First-principles data

formula  space group  system  theory  result  lab value
ScTa3C4  Pm-3m, No. 221  -  PBEsol  volume per atom 11 Å³ per atom  -
CaMoB4  P6/mmm, No. 191  wavelength: 800, thickness: 10  PBEsol  lowest plasma energy ħω_p over all polarisations 2.65 eV; reflectivity at 800 nm 57 %; LSPR quality factor −ε′/ε″ (λ = 800 nm) 0.26; perceptual lightness L* 72; a* (CIE 1976 L*a*b*) 4; b* component in CIE L*a*b* color space -1  -
InGeP  Imm2, No. 44  -  r2SCAN  density 4.84 g cm⁻³; atomisation energy per atom 3.35 eV per atom; D(E_F) 0.156 per eV per atom  -
LiTi2Al3  Cmmm  -  PBEsol  net spin moment 0.0 μB/atom  -
hafnium monoxide  Pm-3m, No. 221  -  r2SCAN  density 11.77 g cm⁻³; atomisation energy per atom 7.20 eV per atom; D(E_F) 0.717 per eV per atom  -
SbAsO4  P21/m  -  r2SCAN  volume per atom 15 Å³ per atom  volume 14.65 Å³/atom (diffraction)
LiMgIn2  P4/mmm, No. 123  -  r²SCAN, for the best-conducting or the mean polarisation  lowest plasmon resonance energy (max-conductivity or avg. polarization) 11.54 eV  -
LiSr3Bi4I2  I4/mmm, No. 139  -  rev-vdW-DF2  theoretical energy gap 0.0 eV  -
niobium triselenide  P2_1/m, No. 11  -  r²SCAN+rVV10  density 6.41 g cm⁻³; energy relative to the most stable decomposition products 29 meV/atom; atomisation energy per atom 4.49 eV per atom; D(E_F) 0.29 per eV per atom  NbSe3 (monoclinic, Pm): density 6.406 g/cm³
B2 LaMg  Pm-3m  -  r²SCAN+rVV10  density 4.36 g cm⁻³; energy relative to the most stable decomposition products -6 meV/atom; atomisation energy per atom 3.14 eV per atom; D(E_F) 1.04 per eV per atom  -
Ba3Nb6Si4O26  P31m, No. 157  -  at 0 K, r²SCAN  largest clamped electro-optic coefficient 29.36 pm/V; maximum clamped electro-optic figure of merit n³r 247.6 pm/V; largest clamped electro-optic figure of merit n³r/ε with ε along the field 13.65 pm/V  -
Li3CuTiSe4  P-42m, No. 111  temperature: 600, doping: 21  a constant relaxation time in r²SCAN  n-type Seebeck coefficient S (CRTA, n = 10²¹ cm⁻³, T = 600 K) -124 uV/K; S (p-type, 10²¹ cm⁻³, 600 K, constant τ) 134 uV/K  -